r2SCAN meta-GGA run on Ta2NbIr (P42/mmc) finished: volume = 17.0 Å³/atom
r2SCAN meta-GGA run on NaCl-type SnSe finished: volume = 27.3 Å³/atom [experiment: volume = 27.27 Å³/atom (diffraction)]
HSE06 hybrid DFT run on intermetallic Ta2WRu (Fm-3m) finished: volume = 16.1 Å³/atom
r2SCAN meta-GGA run on cadmium beryllium telluride (Cd4BeTe5) (R3m), uniaxial [0001] strain of +1% finished: volume = 32.9 Å³/atom